Simulation summary

Crystal	Space group	Case	Method	Remark	Result	experiment
RhO2	P42/mnm	F substituting for O, 1 in 16	DFT-PBEsol	-	density of states within about 0.4 eV of the Fermi level 0.601 states/eV per atom	-
InGaSSe	R3m	-	PET-OMAD-S+D3(BJ) (machine-learned potential)	-	lowest optical phonon at the zone centre (negative if imaginary) 40.85 cm⁻¹	-
3R-NbS₂	R3m	two-dimensional crystal, 1 layer	PBE+D3(BJ)	-	work function 6.06 eV	-
rutile IrO₂	-	(001) surface plane, 4.8 Å film	DFT-PBEsol	-	density of states within about 0.2 eV of the Fermi level 1.063 states/eV per atom	-
C1 N3 Ti4	R-3m	carbon-site oxygen, 1 in 4	DFT-r2SCAN	-	lattice constant a 3.013 Å; lattice constant c 29.49 Å; mean distance from the doped site to its 6 nearest neighbours 2.191 Å; change in volume per atom -0.242 %	-
Ni-Cu-Al compound Ni₃CuAl₄	P4/mmm	-	DFT-PBEsol	-	lattice constant a 4.071 Å; lattice constant c 5.787 Å	-
Ag2CuIn	P3m1	(11-20) surface, 6.0 Å film	DFT-PBEsol	-	surface energy 0.78 J/m2	-
C1 Ge2 Si1	Cm	neutral carbon vacancy (site 1 of 2), 32-atom cell, from the pure elements	optB88-vdW	doubtful: it includes the strain energy of another functional's geometry	formation energy 0.46 eV	-
Al1 As1 Ga3 P3	R3m	(11-20) surface plane, 7.8 Å film	DFT-PBEsol	-	mean distance to the nearest neighbour 2.345 Å; distance between the film's outermost nuclei 6.604 Å; shortest distance between two atoms 2.319 Å	-
Ge1 Si1	Pmma	-	DFT-PBEsol	-	calculated widest gap near the Fermi level 0.323 eV; calculated gap between filled and empty levels 0.323 eV	Si0.5Ge0.5 (alloy, amorphous): optical gap 1.43 eV (film, hydrogenated a-Si,Ge:H, about 50 at.% Ge, magnetron sputtered, Tauc plot)
TaMoTe4	-	sheet	DFT-r2SCAN	-	work function 5.08 eV	-
Fe-Co-Ni compound FeCo₂Ni₂	C2/m	(100) surface plane, 7.1 Å film	DFT-PBE	-	net magnetic moment 1.52 μB/atom	-
Bi2 Sb2 Se1 Te5	C2/m	two-dimensional crystal, 2 layers	DFT-HSE06	-	calculated smallest direct gap 0.682 eV	-
bismuth iodide BiI₃	P-31m	two-dimensional crystal, 1 layer	PBE+D3(BJ)	-	cleavage energy 0.20 J/m2	-
As2 O9 Si3	P6₃/m	-	PBE+D3(BJ)	-	volume 13.5 Å³/atom	-
L12 TiZn₃	Pm-3m	(111) surface plane, 4.5 Å film	DFT-PBEsol	doubtful	density of states within about 0.2 eV of the Fermi level 0.657 states/eV per atom	-
Ge1 S2 Sn1	Cm	(010) surface plane, 5.9 Å film	DFT-PBE	-	electron affinity 3.99 eV	-
indium telluride InTe	C2/m	(010) surface plane, 8.9 Å film	PBE+D3(BJ)	-	electron affinity 4.40 eV	-
Cs	P6₃/mmc	(0001) surface plane, 8.8 Å film	DFT (LDA)	-	calculated band gap 0.00 eV	bulk Cs (bcc, Im-3m): band gap 0 eV (a metal, no gap)
tungsten molybdenum nitride WMoN	I-4m2	-	DFT-PBE	-	density of states within about 0.2 eV of the Fermi level 0.639 states/eV per atom	-
HgSbTe2	P-6m2	(11-20) surface, 10.3 Å film	DFT-PBE	doubtful	density of states within about 0.2 eV of the Fermi level 0.301 states/eV per atom	-
Ge2 O6 Ti1	C2	(001) surface plane, 17.6 Å film	MACE-MPA-0+D3(BJ) (machine-learned potential)	-	surface energy 0.73 J/m2	-
B11 TiAg	P4/nmm	-	DFT-PBEsol	-	density of states within about 0.4 eV of the Fermi level 0.584 states/eV per atom	-
Ge1 Se2	I-42d	(110) surface plane, 8.5 Å film	DFT-PBE	-	calculated smallest direct gap 1.515 eV	bulk Ge1 Se2 (P21/c): band gap 2.5 eV (crystalline)
NbCo2	I41/amd	under -1% of biaxial strain in the (001) plane	DFT-PBE	-	lattice constant a 4.703 Å; lattice constant c 6.788 Å	-
hafnium tantalum carbide HfTaC₂	P4/mmm	(110) surface plane, 4.5 Å film	DFT (LDA)	-	calculated band gap 0.00 eV	-
lead sulfide PbS	P6₃mc	neutral interstitial fluorine, 36-atom cell, Pb-rich	SevenNet-0 (machine-learned potential)	doubtful: it includes the strain energy of another functional's geometry	formation energy -2.16 eV	-
L12 Ag₃Au	Pm-3m	-	DFT-PBE	-	density 12.15 g/cm³; mean distance to the nearest neighbour 2.930 Å; lattice constant a 4.144 Å; mean distance from Ag to its 12 nearest neighbours 2.930 Å; mean distance from Au to its 12 nearest neighbours 2.930 Å	-
Li6FeNiN4	I222	neutral Li vacancy (next to 4 N), 24-atom cell	DFT (LDA)	-	mean outward shift of the defect site's first shell of neighbours 0.076 Å; largest shift of a host atom 0.345 Å	-
CrB-type CaSi	-	-	DFT-PBEsol	-	formation energy -0.58 eV/atom	formation enthalpy -99.21 kJ/mol (powder, 298 K, Knudsen effusion mass spectrometry and microbalance)
C2 Ge1 Si9	Cm	-	DFT-PBEsol	doubtful: it relaxed to a cell whose proportions differ from the given one's by over 8%	density of states within about 0.4 eV of the Fermi level 0.137 states/eV per atom	-
L12 Fe₃Pt	Pm-3m	(111) surface plane, 6.5 Å film	DFT-r2SCAN	-	net magnetic moment 2.34 μB/atom	-